Simulation summary

When Ba3WO6 (Fm-3m) is calculated with r2SCAN meta-GGA, the lattice constant a is 8.860 Å, the density is 6.608 g/cm³ and the mean distance to the nearest neighbour is 2.228 Å. When ordered TiGe0.25Si1.75 (#5) (uniaxial strain ε = -3.6% along [010]) is calculated with DFT (PBEsol), the lattice constant a is 4.805 Å, the lattice constant b is 7.931 Å, the lattice constant c is 8.550 Å, the density is 4.696 g/cm³, the mean distance to the nearest neighbour is 2.523 Å and the shortest distance from Si to its first shell of neighbours is 2.493 Å. We ran DFT (PBE) on silver plumbite (#15) and found that its lattice constant a is 8.796 Å, its lattice constant b is 9.128 Å, its lattice constant c is 6.232 Å, its density is 8.089 g/cm³, its mean distance to the nearest neighbour is 2.144 Å and its β of the conventional cell is 131.7 °. Experimentally, it has b = 8.704 Å (crystal structure refinement, on the paper's own axes). We ran DFT (PBEsol) on InCsCl4 (#137) and found that its lattice constant a is 7.186 Å, its lattice constant c is 8.750 Å, its density is 2.863 g/cm³, its mean distance to the nearest neighbour is 2.563 Å, its shortest distance from In to its first shell of neighbours is 2.366 Å and its longest distance from In to its first shell of neighbours is 2.366 Å.